TiTaW4 [Cmmm] was studied in DFT (PBEsol), where its bulk modulus equals 257 GPa. Sc4Ga2N [I4/mmm] was studied in PET-MAD-S 1.6 (machine-learned potential), where its formation energy from the elements equals -1.0 eV atom⁻¹. PbSe2Sn [R3m] was studied in DFT (r2SCAN) (remark: without LO-TO splitting), where its highest phonon wavenumber at q = 0 (without LO–TO splitting) equals 167 1/cm. ClH2I3La2 [P3m1] was studied in rVV10 (remark: without LO-TO splitting), where its highest phonon wavenumber at q = 0 (without LO–TO splitting) equals 927 1/cm. Within HSE03, TiV2C2N [C2] is found to have a calculated band gap of 0.0 eV. Within DFT (PBEsol), Zn4SeS3 [P-43m] is found to have a highest phonon frequency at q = 0 for the cell used in the calculation of 310.2 1/cm and a mixing enthalpy with respect to F-43m ZnS and F-43m ZnSe of 7.671 meV per atom. Within DFT (r2SCAN), CdHgMgS3 [Cm] is found to have a density ρ of 4.869 g/cm³, an avg. NN distance rNN of 2.482 Å, a lattice constant a of 13.64 Å, a lattice parameter b of 4.130 Å, a lattice parameter c of 5.801 Å and a β (conventional cell) of 115.2 degrees. Within LAK, AsRhTi [F-43m] (+2% axial strain in the [111] direction) is found to have an atomic volume of 17 A^3/atom. Measurements on unstrained AsRhTi (Pnma) find a volume of 14.88 Å³/atom (diffraction). Within PBEsol on HSE06 bands + SOC, ordered AlP0.5As0.5 [P-4m2] (remark: doubtful) is found to have a μh,c (300 K) of 145.0 cm²/(V s). Within DFT (PBEsol), silicon [C2/m] (at 2 GPa) (remark: doubtful: two programs disagree under PBEsol) is found to have an orientation-averaged phonon thermal conductivity at 300 K of 44.35 W m-1 K-1 and an average κL at 300 K (isotopically pure) of 45.61 W m-1 K-1. In experiments on Si (diamond, Fd-3m) at ambient pressure, the thermal conductivity is 148 W/(m K). Au3Hf2Rh [P4mm] (-0.5% axial strain in the [110] direction) was studied in DFT (PBEsol), where its lowest zone-centre optic mode frequency (negative when imaginary) equals 70.73 1/cm. Within HISS+SOC, Ge3S4Se2 [P3m1] is found to have a calculated Eg^dir of 1.499 eV. BrHTl [Immm] was studied in PET-OMat-S (machine-learned potential) (remark: without LO-TO splitting), where its highest phonon wavenumber at q = 0 (without LO–TO splitting) equals 4283 1/cm. As4GaSb3 [P-3m1] was studied in DFT (LDA), where its calculated band gap equals 0.0 eV. alpha-diplatinum silicide (ε_biax = +2.4% in the (100) plane) was studied in AM05, where its atomic volume equals 15 A^3/atom. When unstrained Pt2Si (I4/mmm) is measured, the volume is 15.49 Å³/atom (diffraction). Within DFT (PBEsol), Al4As2PSb [R3m] (at 6 GPa) (remark: without LO-TO splitting) is found to have a highest phonon wavenumber at q = 0 (without LO–TO splitting) of 456 1/cm.